Formula, Symmetry, Case, Method, Result, expt.
RbRhTe2, R-3m, -, PBEsol0, calculated smallest direct gap 1.897 eV, -
PdSrBr₆, "R3̄m, #166", -, SOGGA11-X, calculated smallest direct gap 2.877 eV, -
VCu₂LiSe₄, "P4̄2m, #111", -, HISS+SOC, calculated smallest direct gap 2.163 eV; G_VRH 11.32 GPa; Young's modulus (Voigt–Reuss–Hill average) 28.85 GPa; elastic stiffness constant C11 60.45 GPa; elastic stiffness constant C12 11.35 GPa; elastic stiffness constant C13 5.76 GPa, -
VAuBeO₄, "I4̄, #82", -, DFT (LDA), calculated smallest direct gap 0.898 eV, -
Ba2Cu2Cd2S5, C2/m, +1% uniaxial strain along [001], DD-RSH-CAM+SOC, calculated smallest direct gap 2.728 eV, unstrained Ba2Cu2Cd2S5 (C2/m): band gap 2.21 eV (UV-vis diffuse reflectance)
In2Ga2S3Se, R3m, +2% biaxial strain in the (0001) plane, HSE06+D3(BJ), calculated smallest direct gap 1.302 eV; E(ε) − E(0) 6.631 meV atom⁻¹; average in-plane stress (tensile positive) 2.156 GPa, -
Ca3SnSe4, P4/mmm, "-2.4% biaxial strain in the (001) plane, other dimensions held", DFT-HSE06, calculated smallest direct gap 0.498 eV; E(ε) − E(0) 14.28 meV atom⁻¹; average in-plane stress (tensile positive) -3.837 GPa, -
MgSnF₆ (magnesium hexafluorostannate), "Fm3̄m, #225", under 8 GPa pressure, TASK, calculated smallest direct gap 8.553 eV, -
Sr₂SiO₄ (strontium orthosilicate), "I4/mmm, #139", -, HISS, calculated smallest direct gap 7.056 eV, -
LaCN₂Cl, "P2₁/m, #11", -, DFT-HSE06, calculated smallest direct gap 5.075 eV, -
Na₃PSe₄ (sodium tetraselenophosphate), "Pmn2₁, #31", constrained to the Ag₃PSe₄ lattice, DFT-HSE06, calculated smallest direct gap 2.479 eV, -
BSiPN₄, "R3, #146", -, DFT-PBEsol, calculated smallest direct gap 4.521 eV, -
ordered Sc₀.₅In₀.₅N, "Pmmn, #59", under 2 GPa pressure, DFT-HSE06, calculated smallest direct gap 3.204 eV, -
SnPbMg₂Te₄, "Pmm2, #25", -, SCAN+rVV10, calculated smallest direct gap 1.023 eV, -
ordered Sr₀.₇₅Ca₀.₂₅O, "Pm3̄m, #221", -, DFT-HSE06, calculated smallest direct gap 4.841 eV, -
Bi2O2Se, I4/mmm, -0.5% uniaxial strain along [100], DD-RSH-CAM, calculated smallest direct gap 2.079 eV, -